{"formula": "WPt2Ni", "sg": "Pmmm", "xc": "DFT (PBEsol)", "bulk modulus [GPa]": 298}
{"formula": "Mg2Cd4Se3STe2", "sg": "P1", "xc": "r2SCAN meta-GGA", "bulk modulus [GPa]": 48}
{"formula": "La2ZnIn", "sg": "Pmm2", "xc": "PET-MAD-S 1.6 (machine-learned potential)", "bulk modulus [GPa]": 40}
{"formula": "Sb2ScAlO6", "sg": "R3m", "xc": "MACE-MPA-0 (machine-learned potential)", "bulk modulus [GPa]": 93}
{"formula": "Sr3CaRh6Mg2", "sg": "R3m", "xc": "DFT (PBEsol)", "bulk modulus [GPa]": 91}
{"formula": "BaRaPdO3", "sg": "C2/c", "xc": "DFT (PBEsol)", "bulk modulus [GPa]": 96}
{"formula": "CsKRb2Mg4Bi4", "sg": "I4mm", "xc": "DFT (PBEsol)", "bulk modulus [GPa]": 19}
{"formula": "TaAlSn", "sg": "Imma", "xc": "HSE06 hybrid DFT", "bulk modulus [GPa]": 101}
{"formula": "TiFeO3", "sg": "Amm2", "xc": "DFT (PBEsol)", "bulk modulus [GPa]": 170, "experiment": "TiFeO3 (R-3): bulk modulus 177 GPa (high-pressure X-ray diffraction)"}
{"formula": "HfTi2Zn3", "sg": "P4/mmm", "xc": "PET-OMat-S (machine-learned potential)", "bulk modulus [GPa]": 112}
{"formula": "LiLa2TaS4O2", "sg": "P1", "xc": "DFT (PBEsol)", "bulk modulus [GPa]": 65}
{"formula": "V2MoRu", "sg": "P4/mmm", "xc": "DFT (PBEsol)", "bulk modulus [GPa]": 264}
{"formula": "Sr3PCl3", "sg": "Pm-3m", "xc": "DFT (PBEsol)", "bulk modulus [GPa]": 37}
{"formula": "WMo2S5Te", "sg": "P3m1", "xc": "SevenNet-l3i5+D3(BJ) (machine-learned potential)", "bulk modulus [GPa]": 63}
{"formula": "W2Ru2CN", "sg": "Pm", "xc": "DFT (PBEsol)", "bulk modulus [GPa]": 317}
{"formula": "MgAgCu2", "sg": "P4/mmm", "xc": "PET-OMat-S (machine-learned potential)", "bulk modulus [GPa]": 93}
{"formula": "Sn5SeTe4", "sg": "C2/m", "xc": "PET-OMat-S (machine-learned potential)", "bulk modulus [GPa]": 40}
{"formula": "MgZn2In2Se6", "sg": "P1", "xc": "r2SCAN meta-GGA", "bulk modulus [GPa]": 39}
{"formula": "RbHI2", "sg": "I4/mcm", "xc": "PBEsol+D3(BJ)", "bulk modulus [GPa]": 14}
{"formula": "Ca3Al2O6", "sg": "I4/mmm", "xc": "DFT (PBEsol)", "bulk modulus [GPa]": 144}
{"formula": "RbScSe2", "sg": "P-3m1", "xc": "DFT (PBEsol)", "bulk modulus [GPa]": 43}
{"formula": "V2W3N5", "sg": "P-6m2", "xc": "PET-MAD-S 1.6 (machine-learned potential)", "bulk modulus [GPa]": 314}
{"formula": "Fe3Ni3Ga2", "sg": "Fmmm", "xc": "PET-OMat-S (machine-learned potential)", "remark": "doubtful: it relaxed to a cell whose proportions differ from the given one's by over 8%", "bulk modulus [GPa]": 141}
{"formula": "SrNiSi2", "sg": "R3m", "xc": "DFT (PBEsol)", "bulk modulus [GPa]": 85}